[PBEsol] Cd5TiSc4 (P4/mmm), +0.5% biaxial strain in the (110) plane: atomic volume = 20.7 Å^3/atom
[PET-MAD-S 1.6 (machine-learned potential)] CdPbSe2 (P3m1): atomic volume = 33.7 Å^3/atom
[PBEsol] BaAgCrTe3 (P21/m), spins alternating (010) planes: atomic volume = 27.4 Å^3/atom
[r2SCAN] MoV4Ti (F-43m): atomic volume = 14.4 Å^3/atom
[PBEsol] NiNb8 (Fmmm), at 4 GPa: atomic volume = 16.4 Å^3/atom
[r²SCAN+D3(BJ)] W3Mo2Ru5 (P4/mmm): atomic volume = 14.5 Å^3/atom
[PBEsol] GaAlAgLiS4 (I-4): atomic volume = 20.2 Å^3/atom
[WC] FePd2Cu (I4/mmm), spins parallel: atomic volume = 13.2 Å^3/atom
[PBEsol] FeSc4Zr2As2 (Amm2): atomic volume = 19.0 Å^3/atom
[rVV10] C6H4BrNO3 (P2_1/c): atomic volume = 11.7 Å^3/atom [expt.: volume = 12.58 Å³/atom (293 K, diffraction)]
[PBEsol] TlK2PO4 (Imm2), -1.5% biaxial strain in the (001) plane: atomic volume = 16.8 Å^3/atom
[PBEsol] ordered Cs0.5Rb0.5NaSe0.5S0.5 (Pm) (remark: doubtful: it relaxed to a cell whose proportions differ from the given one's by over 8%): atomic volume = 29.9 Å^3/atom
[r2SCAN] SrBaPCl (R3m): atomic volume = 32.8 Å^3/atom
[BEEF-vdW] ordered TiCl1.5Br1.5 (Amm2), +3% biaxial strain in the (010) plane: atomic volume = 30.6 Å^3/atom
[r²SCAN+SOC] RbAu2PSe4 (I222), +1.5% biaxial strain in the (001) plane: atomic volume = 30.2 Å^3/atom
[HSE12] Ba2MgSb2 (P-3m1): atomic volume = 38.9 Å^3/atom